Computed values

## MoVC2 (R-3m)
GGA-PBEsol results
volume: 9.5 Å³ per atom

## rock-salt KCl (Fm-3m), at 2 GPa
GGA-PBEsol results
volume: 27.9 Å³ per atom
experimental value: KCl (Fm-3m) at ambient pressure: volume = 31.08 Å³/atom (298 K, diffraction)

## C (Fd-3m)
GGA-PBE results
volume: 5.7 Å³ per atom
experimental value: volume = 5.67 Å³/atom (293 K, diffraction)

## zinc-blende AlP, -0.5% biaxial strain in the (001) plane
revPBE+D3 results
volume: 20.3 Å³ per atom

## wurtzite ZnO (P63mc)
GGA-PBE results
volume: 12.4 Å³ per atom
experimental value: volume = 11.90 Å³/atom (293 K, diffraction)

## zinc-blende BP (F-43m)
PBEsol+D3(BJ) results
volume: 11.3 Å³ per atom
experimental value: volume = 11.77 Å³/atom (diffraction)

## Y4Sb3P (Pm-3m)
GGA-PBEsol results
volume: 27.1 Å³ per atom

## fcc Ag
GGA-PBEsol results
volume: 16.6 Å³ per atom
experimental value: volume = 16.87 Å³/atom (diffraction)

## famatinite Cu3SbS4 (I-42m), at 4 GPa
GGA-PBEsol results
volume: 18.1 Å³ per atom
experimental value: Cu3SbS4 (I-42m) at ambient pressure: volume = 19.55 Å³/atom (diffraction)

## B2 IrAl (Pm-3m)
GGA-PBEsol results
volume: 13.4 Å³ per atom

## SrZnPF (P4/nmm)
GGA-PBEsol results
volume: 17.7 Å³ per atom
experimental value: volume = 18.31 Å³/atom (diffraction)

## Pt2Si (I4/mmm), at 7.5 GPa
GGA-PBEsol results
volume: 14.8 Å³ per atom
experimental value: Pt2Si (I4/mmm) at ambient pressure: volume = 15.49 Å³/atom (diffraction)

## KAuTe (P6_3/mmc)
LDA results
volume: 28.9 Å³ per atom
experimental value: volume = 30.36 Å³/atom (diffraction)

## RuAl2 (I4/mmm)
GGA-PBEsol results
volume: 13.7 Å³ per atom

## WC-type TaC (P-6m2)
SCAN results
volume: 11.4 Å³ per atom
experimental value: TaC (Fm-3m): volume = 11.04 Å³/atom (diffraction)

## TiTaC (R3m)
r²SCAN results
volume: 13.5 Å³ per atom

## LiPN2 (I-42d), at 10 GPa
r²SCAN results
volume: 8.7 Å³ per atom
experimental value: LiPN2 (I-42d) at ambient pressure: volume = 9.31 Å³/atom (diffraction)

## CuZnSTe (R3m)
PET-OMat-S (machine-learned potential) results
volume: 22.5 Å³ per atom

## face-centered cubic Al
LDA results
volume: 15.8 Å³ per atom
experimental value: volume = 16.60 Å³/atom (diffraction)

## SiGe (Pmma), -1.5% biaxial strain in the (001) plane
LAK results
volume: 21.7 Å³ per atom

## hexagonal HfB2
PW91 results
volume: 10.0 Å³ per atom
experimental value: volume = 9.90 Å³/atom (diffraction)

## CSi7 (P3m1)
GFN1-xTB (tight binding) results
volume: 19.3 Å³ per atom

## CdHgSeTe (P3m1)
PET-OMAD-S (machine-learned potential) results
volume: 31.5 Å³ per atom

## vacancy-ordered double perovskite Rb2SnCl6 (Fm-3m)
r²SCAN results
volume: 29.1 Å³ per atom
experimental value: volume = 28.94 Å³/atom (diffraction)

## NiB (Cmcm), +2% biaxial strain in the (001) plane
rev-vdW-DF2 results
volume: 8.2 Å³ per atom
experimental value: unstrained NiB (Cmcm): volume = 8.02 Å³/atom (diffraction)

## Al4PSb3 (R3m)
GGA-PBEsol results
volume: 27.0 Å³ per atom

## WSi2Ru (Fm-3m)
GGA-PBEsol results
volume: 13.1 Å³ per atom

## B2NAs (P-4m2), -1% biaxial strain in the (001) plane
PET-OMat-S (machine-learned potential) results
volume: 9.6 Å³ per atom

## cubic BAs
GGA-PBEsol results
volume: 13.7 Å³ per atom
experimental value: volume = 13.63 Å³/atom (diffraction)

## CoCuAl3 (P3m1)
SevenNet-0 (machine-learned potential) results
volume: 14.2 Å³ per atom

## WRu2In (Fm-3m)
PET-MAD-S 1.6 (machine-learned potential) results
volume: 15.5 Å³ per atom

## InAl2PAs2 (I-4m2)
LDA results
volume: 23.1 Å³ per atom